Simulation summary

According to PBEsol, CCr2N2Nb2 (Imm2, orthorhombic) (remark: doubtful) has a formation energy of -0.57 eV/atom.
At the PBEsol level, rock salt zinc monosulfide (Fm-3m, cubic) (ε_biax = -2.4% in the (001) plane, all other strains zero) shows a density of states within about 0.2 eV of the Fermi level of 0.212 states/eV per atom, a mean Fermi velocity of 3.843 10⁵ m/s, an energy relative to the unstrained cell of 14.97 meV/atom and a mean in-plane stress, positive in tension of -6.404 GPa.
At the LDA level, CoGaU (P-62m, hexagonal) (under biaxial strain of +1.6% in the (0001) plane) shows a magnetic moment of 0.29 μB/atom. In the lab, unstrained CoGaU (P-62m) shows a saturation moment per atom of 0.2167 μB (spontaneous magnetization).
At the r2SCAN+SOC level, In3Rh4Sc (R-3m, rhombohedral) shows a volume of 16.4 Å³/atom.